Computed values

Within HSE06, YFeIrSi2 (I-4m2) (under biaxial strain of +2% in the (001) plane) is found to have a volume of 16.0 Å³ per atom. Within PBEsol, SmCuO2 (R-3m) is found to have a volume of 16.1 Å³ per atom. When it is measured, the volume is 16.51 Å³/atom (diffraction). Within PET-OMat-S (machine-learned potential), LiBaBi (P63/mmc) is found to have a volume of 34.1 Å³ per atom. LaIr2In2 (I4/mmm) was studied in PBEsol, where its volume equals 21.6 Å³ per atom. ordered OsAl1.5Ga0.5 (C2) was studied in AM05, where its volume equals 13.8 Å³ per atom. Within HSE06, VNi4Si5 (P3m1) is found to have a volume of 12.9 Å³ per atom. Sc3Al (Pm-3m) was studied in HSE06, where its volume equals 22.0 Å³ per atom. SrCu2GeSb2 (P-3m1) (under biaxial strain of -2% in the (0001) plane) was studied in r2SCAN+SOC, where its volume equals 22.6 Å³ per atom. Within LDA, Ga2CuAgO4 (P-6m2) is found to have a volume of 11.2 Å³ per atom. Within HSE06, Y2InGa (P4/mmm) (remark: doubtful: it relaxed to a cell whose proportions differ from the given one's by over 8%) is found to have a volume of 24.6 Å³ per atom. CuAlSSe (I212121) (+1% biaxial strain in the (010) plane) was studied in PBEsol, where its volume equals 19.9 Å³ per atom. ordered Cd0.5Mg0.5S (Cmc21) was studied in r²SCAN, where its volume equals 22.4 Å³ per atom.